compound	symmetry	case	theory	remark	result	experiment
orthorhombic YRu₂Si	Cmcm	-	r²SCAN	-	formation energy -0.7 eV/atom	-
rhombohedral Dy₃Se₂	R3̄m	-	r2SCAN+rVV10	-	bulk modulus 72 GPa	-
triclinic Cu₃Nb₂O₈	P1̄	-	GGA-PBEsol	-	bulk modulus 112 GPa	-
orthorhombic Ti₂Rh₅Sn	Pbam	-	r2SCAN+rVV10	-	density 10.36 g/cm³; energy above competing phases -61 meV/atom; cohesive energy 6.10 eV/atom; states at Fermi level 0.37 per eV per atom	-
tetragonal NaZn₂GaSe₄	I4̄	-	r2SCAN+rVV10	-	mean surface energy of the equilibrium shape 0.44 J/m²; share of the equilibrium shape on its main form of face 71 %; flatness of the equilibrium shape 1.07; elongation of the equilibrium shape 1; sphericity of the equilibrium shape 0.91; formation energy of a 5 nm particle -0.754 eV per atom	-
CuAl3As2Se2	P-4m2	(001) surface	r2SCAN+rVV10	may be polar	surface energy 1.3 J/m2	-
cubic Ba₃Bi₄O₁₂	Im3̄m	-	r²SCAN	-	density 7.63 g/cm³; energy above competing phases 21 meV/atom; cohesive energy 4.34 eV/atom; states at Fermi level 0.08 per eV per atom	-
monoclinic CdAs₂	P2₁/c	-	r2SCAN+rVV10	-	density 5.37 g/cm³; energy above competing phases 24 meV/atom; cohesive energy 2.59 eV/atom	CdAs2 (tetragonal, I4122): density 5.88 g/cm³
Ti₂SiC MAX phase	-	beryllium at an interstitial site (Beᵢ)	r²SCAN	-	volume that one added Be atom takes up 4.9 Å³; change of the cell's net moment with one Be atom added 0.00 μB	-
monoclinic SrCaMgTeO₆ (111) surface	Pc	-	r²SCAN	-	surface energy 1.4 J/m2	-
rhombohedral HfSn₆Te₈	R3̄	-	r2SCAN+rVV10	-	volume 35 Å³/atom	-
BaTi4O9	Pmmn	-	HSE	-	calculated least direct gap 4.71 eV	-
hexagonal Sc₂SnO	P6₃/mmc	-	r2SCAN+rVV10	-	bulk modulus 116 GPa	-
tetragonal MgHf₂Pt₂ (210) surface	P4/mbm	-	r²SCAN	-	surface energy 1.8 J/m2	-
orthorhombic RhCuAl₂	Cmme	-	r²SCAN	-	calculated band gap 0.0 eV	-
cubic Ti₃GaH (221) surface	Pm3̄m	-	r²SCAN	-	surface energy 2.1 J/m2	-
cubic HfNb₃C₄	Pm3̄m	-	r²SCAN	-	surface energy of the lowest termination of the easiest face at the C-rich limit 1.67 J/m²; work function of the lowest termination of the easiest face at the C-rich limit 3.42 eV	-
tetragonal ordered Hf₀.₅Ti₁.₅Sb (001) surface	I4mm	-	r²SCAN	-	adsorption energy of H by r2SCAN -0.222 eV	-
monoclinic BaSe₂O₅	P2₁/c	-	HSE	-	magnetic moment 0.0 μB/atom	-
beta-TeO₃	-	-	r2SCAN+rVV10	-	volume 11 Å³/atom	volume 11.27 Å³/atom (diffraction)
Ag2AlBS4	I-4	-	an optimally tuned hybrid (PBE-based)	-	tuned share of exact exchange at short range 29.3 %; spread of the Wannier function that it's tuned on 2.15 Å²	-
tetragonal Sr₃Mn₂O₆	I4/mmm	-	r²SCAN	-	largest atomic moment 2.96 μB; magnetisation 0.00 T; lead of parallel spins over the best other order -73 meV per magnetic atom	-
orthorhombic Ti₂VO₄ (211) surface	Fdd2	-	r2SCAN+U+rVV10	-	surface energy 1.8 J/m2	-
tetragonal UNiB₄	I4/mmm	-	r²SCAN	-	volume 10 Å³/atom	-
HfPt2Zn4	I4/mmm	-	r²SCAN	-	volume 15 Å³/atom	-
Ba8Cr7SbF40	P1	gap: own, wavelength: 589, thickness: 500	r2SCAN+U with independent particles and r2SCAN+U's gap, at long wavelengths	-	long-wave refractive index by independent particles 1.63; long-wave birefringence by independent particles 0.023	-
Y2Si2O7	P21/c	-	r²SCAN	-	volume 13 Å³/atom	Y2Si2O7 (C2/m): volume 12.91 Å³/atom (100 K, diffraction)
ordered chalcopyrite ZnSnP₂ (110) surface	-	-	the study of adsorption in HSE06 (starting from r2SCAN's structures)	-	adsorption energy of CO by HSE06 -0.51 eV	-
rhombohedral Ho₂Th	R3̄m	-	r2SCAN+rVV10	4f levels left out	calculated band gap 0.0 eV	-
monoclinic Li₃CrV₂O₆	C2/m	-	r²SCAN	-	density 4.28 g/cm³; energy above competing phases 23 meV/atom; cohesive energy 5.39 eV/atom	-
tetragonal Zn₃BeSe₄ (102) surface	I4̄2m	-	r2SCAN+rVV10	-	ionization potential 6.0 eV	-
rhombohedral Y₁₅ScZr₁₆O₅₆	R3̄m	-	HSE	-	calculated band gap 4.3 eV	-